Simulation summary

Crystal  Space group  Case  lab value  Method  Remark  Mean atomic volume [Å³ per atom]
TiMnTe$_{4}$  C2/m  at 2 GPa  -  r2SCAN+rVV10  -  26
MgSn3C  Pm-3m  -  -  MS-PBEl  -  22
Cu3Bi3Te5Se  Cm  -  -  PET-OMAD-S (machine-learned potential)  doubtful: the cells may differ in a second way, such as a distortion that only some of them made, so their differences needn't come from the stated change  27
InSb  P-6m2  -  InSb (F-43m): volume = 33.85 Å³/atom (diffraction)  r2SCAN  -  27
Pt3Cu5  Cmmm  -  -  r2SCAN-L  -  13
BiSbTe$_{2}$O$_{7}$  C2  -  -  PBEsol  -  16
rock-salt HgSe  Fm-3m  -  HgSe (F-43m): volume = 27.98 Å³/atom (diffraction)  r2SCAN+D3(BJ)-ATM  -  23
LiHg$_{2}$GaSe$_{4}$  I-4  -  -  HSE06  -  26
Li$_{3}$SbS$_{4}$  I4/mmm  -  -  r2SCAN  -  18
Sc6Mn3AlGa2C3  C2/m  -0.8% uniaxial strain along [100]  -  MACE-MPA-0 (machine-learned potential)  -  15
Ta$_{11}$Cr  Cmmm  +1.6% biaxial strain in the (001) plane  -  r2SCAN  -  18
Ga3Al5N8  P1  P1 order with 58% unlike pairs  -  r2SCAN  -  11
Nb$_{2}$W$_{4}$C$_{3}$N$_{3}$  P3m1  -  -  PBEsol  -  10
AlB2-type NbB2  P6/mmm  -  -  r2SCAN  -  9
TaNb$_{2}$MoW$_{12}$  Fmmm  at 4 GPa  -  HSE06  -  16
TaAg6Sb  P4/mmm  -  -  PBEsol  -  18
GaAlBi2  Pmm2  -  -  PET-OMat-S (machine-learned potential)  -  34
Sn$_{2}$Hg$_{3}$Se$_{2}$Te$_{3}$  Imm2  -  -  r2SCAN  -  28
Cd$_{5}$S$_{2}$SeTe$_{2}$  I4mm  at 2 GPa  -  PBEsol  -  23
X2 phase Y$_{2}$SiO$_{5}$  -  -2% biaxial strain in the (001) plane  unstrained Y2SiO5 (C2/c): volume = 13.32 Å³/atom (diffraction)  SevenNet-l3i5 (machine-learned potential)  -  14
La$_{4}$Li$_{4}$SiGe$_{3}$  C2  -  -  PET-MAD-S 1.6 (machine-learned potential)  -  23
C$_{2}$HCl$_{5}$  Pnma  at 1.5 GPa  -  rVV10  -  19
NbPt2Se6  C2/m  -  -  r2SCAN+D3(BJ)  -  22
CO$_{2}$  P4$_{2}$/mnm  started as P42/mnm  CO2 (Pa-3): volume = 14.82 Å³/atom (150 K, diffraction)  LDA  -  12
NiCo$_{6}$Ag  P4/mmm  at 9 GPa  -  PBEsol  -  11
VHfCN  R3m  +0.75% uniaxial strain along [1-100]  -  r2SCAN  -  10
C$_{6}$Br$_{4}$O$_{6}$Ru$_{2}$  C2/m  at 2 GPa  -  r2SCAN+D3(BJ)-ATM  -  17
LiAgGeN$_{2}$  P-4m2  -  -  LDA  -  12
ScY2GaN4  Cmmm  -  -  PBEsol  -  13
ZrS$_{2}$  P6$_{3}$mc  +0.5% biaxial strain in the (0001) plane  -  MACE-MPA-0+D3(BJ) (machine-learned potential)  -  23
ThCr2Ge2  I4/mmm  -  -  PBEsol  -  18
Hf$_{3}$TiTa$_{4}$Si$_{4}$  Amm2  -1% uniaxial strain along [010]  -  PET-OMat-S (machine-learned potential)  -  18